First-principles data

B2NP (P3m1) (+0.75% biaxial strain in the (0001) plane) was studied in GFN1-xTB (tight binding), where its hole mass (harmonic mean over directions) equals 0.366 m_e, its energy relative to the unstrained cell equals 1.537 meV/atom and its mean in-plane stress, positive in tension equals 3.581 GPa.
chalcopyrite copper gallium telluride (I-42d) was studied in GGA-PBEsol, where its hole mass (harmonic mean over directions) equals 0.115 m_e, its shear modulus (Hill average) equals 26.58 GPa, its Young's modulus (Hill average) equals 68.88 GPa, its elastic constant C11 equals 79.38 GPa and its elastic constant C12 equals 45.02 GPa. Experimentally, CuGaTe2 (I-42d) has a Young's modulus of 60.4 GPa (chalcopyrite, ultrasound). Experimentally, CuGaTe2 (I-42d) has a hole mass of 0.65 m_e (powder, doped, 300 K, density-of-states mass from measured Seebeck and Hall data).
Within GGA-PBEsol, wurtzite zinc oxide (P63mc) is found to have a hole mass (harmonic mean over directions) of 0.409 m_e, a shear modulus (Hill average) of 39.45 GPa, a Young's modulus (Hill average) of 108.7 GPa, an elastic constant C11 of 203.1 GPa and an elastic constant C12 of 126.7 GPa. As measured, it has a hole mass of 0.59 m_e (wurtzite, single value), a shear modulus of 44.2 GPa (zincite, polycrystal, 298 K, 99% dense, ultrasonic interferometry), a Young's modulus of 123.6 GPa (single crystal, 298 K), a C11 of 207 GPa (wurtzite, 298 K) and a C12 of 121.1 GPa (single crystal).
Within GGA-PBEsol, InAlN2 (R3m) (using the GaAlN2 cell parameters) is found to have a hole mass (harmonic mean over directions) of 0.476 m_e.
AlB2N2P (I-4m2) (-2.4% uniaxial strain along [100]) was studied in GGA-PBEsol, where its hole mass (harmonic mean over directions) equals 0.338 m_e, its energy relative to the unstrained cell equals 7.468 meV/atom and its uniaxial stress, positive in tension equals -10.81 GPa.
Li3Sb (Fm-3m) (+3.6% shear strain between [001] and [110]) was studied in GLLB-SC, where its hole mass (harmonic mean over directions) equals 0.329 m_e.
GaInN2 (R-3m) was studied in GGA-PBEsol (remark: doubtful), where its hole mass (harmonic mean over directions) equals 0.598 m_e.
rock-salt SrS (Fm-3m) (-0.5% uniaxial strain along [001]) was studied in GGA-PBEsol, where its hole mass (harmonic mean over directions) equals 0.500 m_e, its shear modulus (Hill average) equals 34.89 GPa, its Young's modulus (Hill average) equals 86.17 GPa, its energy relative to the unstrained cell equals 0.262 meV/atom and its uniaxial stress, positive in tension equals -0.606 GPa.
Within r2SCAN+rVV10, InBPSb (R3m) ((0001)-plane biaxial strain: +3%, cell clamped out of plane) is found to have a hole mass (harmonic mean over directions) of 0.126 m_e, an energy relative to the unstrained cell of 21.01 meV/atom and a mean in-plane stress, positive in tension of 4.896 GPa.
MgAl2O4 spinel (Fd-3m) (-4.5% biaxial strain in the (001) plane, other dimensions held) was studied in TPSS, where its hole mass (harmonic mean over directions) equals 1.986 m_e, its energy relative to the unstrained cell equals 57.06 meV/atom and its mean in-plane stress, positive in tension equals -22.67 GPa.
Within r²SCAN, Al2ScInN4 (P4mm) is found to have a hole mass (harmonic mean over directions) of 0.559 m_e.
Within r2SCAN+rVV10, LiBGeO4 (I-4) (ε_biax = +1.6% in the (001) plane) (remark: doubtful) is found to have a hole mass (harmonic mean over directions) of 4.247 m_e.
zinc-blende AlAs (F-43m) was studied in r²SCAN, where its hole mass (harmonic mean over directions) equals 0.266 m_e.
Within GGA-PBEsol, CdS (P63mc) is found to have a hole mass (harmonic mean over directions) of 0.304 m_e. In the lab, CdS (wurtzite, zincblende) shows a hole mass of 0.8 m_e (300 K).
ZB indium phosphide (ε_biax = +1.5% in the (001) plane) was studied in LDA (remark: doubtful: the gap is so narrow that the bands may be inverted), where its hole mass (harmonic mean over directions) equals 0.062 m_e. When unstrained InP (zincblende, F-43m) is measured, the hole mass is 0.6 m_e.
InGaAlP3 (P3m1) ([0001] axis strained uniaxially by +1.6%) was studied in GGA-PBEsol, where its hole mass (harmonic mean over directions) equals 0.235 m_e, its energy relative to the unstrained cell equals 2.327 meV/atom and its uniaxial stress, positive in tension equals 2.187 GPa.
Within GGA-PBE, NaCl-type strontium telluride (ε_biax = -1.2% in the (110) plane) is found to have a hole mass (harmonic mean over directions) of 0.347 m_e, an energy relative to the unstrained cell of 2.320 meV/atom and a mean in-plane stress, positive in tension of -0.799 GPa.
Within GGA-PBEsol, HfSiC2 (R3m) (remark: doubtful) is found to have a hole mass (harmonic mean over directions) of 1.255 m_e.
InB3N4 (P-43m) was studied in PBE+D3(BJ), where its hole mass (harmonic mean over directions) equals 1.001 m_e.
ceria (CeO2) (Fm-3m) (+1.5% biaxial strain in the (001) plane) was studied in LDA, where its hole mass (harmonic mean over directions) equals 1.419 m_e.
GaB2N2P (P3m1) (on the lattice of AlB2N2P) was studied in GGA-PBEsol, where its hole mass (harmonic mean over directions) equals 0.370 m_e.
Within PBE+D3, cubic boron arsenide is found to have a hole mass (harmonic mean over directions) of 0.232 m_e.
Within mBJ, ZrSiC2 (R3m) ([0001] axis strained uniaxially by +2.25%) is found to have a hole mass (harmonic mean over directions) of 0.752 m_e.
Sr2ZnN2 (I4/mmm) (ε_biax = +0.75% in the (001) plane) was studied in GGA-PBEsol (remark: doubtful), where its hole mass (harmonic mean over directions) equals 0.763 m_e.